crystal  symmetry  case  functional  calculated band gap [eV]  experimental value
NbTi3C4  Cmmm  -  SCAN+rVV10  0.00  -
SrLiSb  P-6m2  same cell size and shape as SrLiBi  MVS  0.92  -
La4Se3O4  Amm2  -2.4% (010) biaxial strain, out-of-plane dimension fixed  DFT-HSE06  1.88  unstrained La4Se3O4 (Amm2): band gap = 1.89 eV (diffuse reflectance)
tetragonal Rh2CoSb  -  -  DFT-PBEsol  0.00  -
LaCoSb2  P4/nmm  -  DFT-HSE06  0.00  -
GaAlB2N4  Cm  biaxial ε∥ = -0.8%, (100) plane  TM  3.70  -
KCd2InSe4  I-42m  -  DSH  2.00  -
Mo3S2Se3Te  Cm  -  GW (G₀W₀@r2SCAN)  1.18  -